Calculations on monoclinic Zr₂TiSnS₂Se₆ (space group Cm) (2/2 superlattice) with r2SCAN+D3(BJ) (remark: doubtful: the gap is so narrow that the bands may be crossed or inverted) yield a computed energy gap of 0.05 eV.

Calculations on trigonal Na₂SrSeS (space group P3m1) (1/1 superlattice) with HSE06 yield a ρ_calc of 3.098 g/cm³, a mean nearest-neighbor separation of 2.868 Å, a length of lattice vector a of 4.526 Å, a length of lattice vector c of 7.392 Å, a mean separation ⟨d⟩ between selenium and its 7 closest neighbors of 2.994 Å and a mean separation ⟨d⟩ between sulfur and its 7 closest neighbors of 2.931 Å.

Calculations on Cu3Au-type PtNi₃ with HSE06 yield a computed energy gap of 0.00 eV.

With PBEsol, we obtain for orthorhombic intermetallic Mg₂RuIrZn₂ (space group Amm2) (1/1 superlattice) a density of states within about 0.4 eV of the Fermi energy of 0.570 states/eV per atom, a degree of spin polarisation around EF of -9.16 % and a maximum local spin moment of 0.427 Bohr magnetons.

Calculations on rhombohedral ordered RuSi₀.₅Ge₀.₅ (space group R3̄m) (2/2 superlattice) with PET-MAD-S 1.6 (machine-learned potential) yield an enthalpy of formation of -0.43 eV atom⁻¹.

With r2SCAN, we obtain for monoclinic Al₄Se₃STe₂ (space group Cm) a reciprocal of the direction-averaged inverse hole effective mass of 1.602 m_0.

Calculations on MgTaPt2 (space group P4/mmm) with RPA@r2SCAN yield an enthalpy of formation of -0.77 eV atom⁻¹.

With SevenNet-l3i5 (machine-learned potential), we obtain for triclinic yttrium lutetium bismuth oxide (YLuBi₂O₈) (space group P1̄) (2/2 superlattice) an enthalpy of formation of -2.01 eV atom⁻¹.

With PET-OMAD-S+D3(BJ) (machine-learned potential), we obtain for triclinic In₂SeSH₂ (space group P1) (1/1 superlattice) (remark: doubtful: it relaxed to a cell whose proportions differ from the given one's by over 8%) a compression modulus of 19 GPa.

With r2SCAN, we obtain for BaCaO4 (space group Cmmm) (1 + 1 superlattice) a volume per atom of 14.6 Å³/atom.

With RPA@r2SCAN, we obtain for hexagonal chromium arsenide (CrAs₂) (space group P6₃/mmc) an enthalpy of formation of -0.05 eV atom⁻¹.

With BLYP, we obtain for tetragonal magnesium mercury cadmium selenide (MgHgCd₂Se₄) (space group I4̄) (1/1 superlattice) a reciprocal of the direction-averaged inverse hole effective mass of 0.178 m_0.

With r2SCAN, we obtain for cubic strontium gallium niobium oxide (Sr₂GaNbO₆) (space group Fm3̄m) a computed energy gap of 3.80 eV. In the lab, Sr2GaNbO6 (I4/m) shows a band gap of 3.8 eV (powder, diffuse reflectance).

Calculations on Ga4P2SbAs (space group Cm) (1 + 1 superlattice) with PBEsol (remark: doubtful: the gap is so narrow that the bands may be crossed or inverted) yield a computed energy gap of 0.06 eV.

Calculations on KNaNb2O6 (space group P4mm) (2 + 2 superlattice) with DD-RSH-CAM yield an optical transition energy (median) of 8.829 eV.

With r2SCAN, we obtain for NaAlTe2 (space group P-3m1) an electron band mass of 0.33 m_0.